wolframite InTaO4 (P2/c) | r²SCAN+rVV10 | formation energy -2.68 eV per atom
BaIrAs (P6_3/mmc, no. 194) | r²SCAN+rVV10 | atomic volume 25.0 Å^3/atom
La3Ti2N6 (I4/mmm) | phonons alone in r²SCAN, at 300 K | electron mean free path at 300 K 6.2 nm
CuGa2Si2As5 (P1, no. 1) | HSE06 | formation energy -0.25 eV per atom
orthorhombic LaInO3 | r2SCAN | formation energy -2.80 eV per atom
CsRbWO4 (P-3m1) | r2SCAN | total magnetic moment per atom 0.00 μB per atom
PSeCl9 (Ima2, no. 46) | HSE06 | calculated band gap Eg 3.16 eV
NaVO3 (R-3) | r²SCAN, of the electrons alone, at long wavelengths | real part of the refractive index 2.101 | birefringence δ 0.584; vs experimental value: NaVO3 (β, metamunirite, Pnma): refractive index 1.78 (at 589 nm, least principal value)
NaAgSb (F-43m) | r2SCAN | formation energy -0.20 eV per atom
A15 V3Ir | phonons alone in PBEsol, at 300 K | electron mean free path at 300 K 5.5 nm
ScMgB (P-3m1) | r2SCAN | formation energy -0.45 eV per atom
LiBeSi (P4/nmm, no. 129) | PBE | total magnetic moment per atom 0.00 μB per atom
Li2HfN2 (P-3m1, no. 164) | r2SCAN | mass density 7.40 g/cc | energy above the convex hull of competing phases -106 meV atom⁻¹
3R-WSe2 (R3m, no. 160) | r²SCAN+D4 | minimum energy spacing between the highest and second-highest valence bands near the band edge 1.58 eV | lowest hole effective mass in any crystal direction 0.83 m_0 | mh* along the heaviest direction 0.93 m_0 | splitting between the top two valence bands at the VBM 1.67 eV | hole effective mass averaged in the layer plane 0.83 m_0; vs experimental value: WSe2 (single layer, P63/mmc): hole mass 0.54 m_e (monolayer, film, ARPES)
Sc4B3C (Cmcm, no. 63) | r²SCAN, from the Fermi surface | mean plasma frequency 2.82 eV
Zr4PdZn (Cmmm) | r2SCAN | width of the energy window where the principal components of Re ε differ in sign 0.00 eV | C*ab 2 | perceptual lightness L* 81 | CIELAB a* -2 | colour coordinate b* -1 | lowest principal plasma energy 2.66 eV
Na3Sn2Bi (P4/mmm) | r²SCAN+rVV10, for the best-conducting or the mean polarisation | lowest plasmon energy (best-conducting or mean polarization) 3.56 eV
Zn3WN4 (I-42m), temperature: 300 | Boltzmann equation in r²SCAN | mean phonon thermal conductivity at 300 K calculated with the r2SCAN functional 42.2 W m⁻¹ K⁻¹ | lattice thermal conductivity along the least conductive direction at 300 K (BTE, r2SCAN) 41.74 W m⁻¹ K⁻¹ | highest-to-lowest directional ratio of lattice thermal conductivity κl at 300 K obtained by solving the BTE with r2SCAN force constants 1.03 | average phonon linewidth-to-frequency ratio at 300 K from the Boltzmann transport equation with r2SCAN 0.6 % | coherence fraction κC/(κP + κC) at 300 K from r2SCAN BTE calculations 0.0 %
ordered In0.5Ga1.5O3 (Cm, no. 8) | r²SCAN+rVV10 | atomic volume 11.3 Å^3/atom
Pd2AuCdTl2 (Cmmm, no. 65), treated as non-magnetic | r2SCAN | formation energy -0.19 eV per atom
shandite-type Ni3Tl2S2 | r2SCAN | mass density 8.92 g/cc | energy above the convex hull of competing phases 0 meV atom⁻¹ | cohesion energy 3.77 eV per atom | DOS at EF 0.55 per eV per atom
NaNi2S3 (R-3m) | HSE06 | calculated band gap Eg 1.38 eV
Tl2BiF5 (Amm2, no. 38) | r²SCAN+rVV10 | calculated direct gap Eg^dir 3.24 eV
HgH2PO4 (P2_1/c, no. 14) | the Bethe-Salpeter equation (on r²SCAN's bands) | BSE-calculated electron–hole binding energy of the lowest-lying spin-singlet exciton 1.105 eV | first bright exciton energy above S1 0.000 meV | splitting between the lowest singlet and the first non-dark singlet 0.000 meV | total oscillator strength of the first bright excitonic transition 0.30 per nm³ | lowest bright exciton oscillator strength for optimally polarised light 0.9 per nm³ | ΔEST 837.6 meV
Cs2CdO2 (I4/mmm, no. 139) | r²SCAN+rVV10 | total magnetic moment per atom 0.00 μB per atom
Cs2HfCl6 (P-3m1, no. 164) | r2SCAN | total magnetic moment per atom 0.00 μB per atom
Tl2Cu2TiTe4 (C222, no. 21), temperature: 300 | Boltzmann equation in r²SCAN+rVV10 | average κ_lat (r2SCAN+vdW, 300 K) 0.38 W m⁻¹ K⁻¹
HfZrSiI2 (P3m1, no. 156) | r²SCAN+rVV10 | total magnetic moment per atom 0.00 μB per atom
YMo2Al4 (I4/mmm, no. 139) | r2SCAN | atomic volume 17.2 Å^3/atom
Rh3H8 (Pm-3m, no. 221) | r2SCAN | atomic volume 6.7 Å^3/atom
Na2MgTiS4 (Pc, no. 7) | r2SCAN | total magnetic moment per atom 0.00 μB per atom
CaC2 (Immm) | PBE | mass density 3.33 g/cc | energy above the convex hull of competing phases 229 meV atom⁻¹ | cohesion energy 5.67 eV per atom | DOS at EF 0.25 per eV per atom; vs experimental value: CaC2 (tetragonal, I4/mmm): density 2.22 g/cm³ (298 K)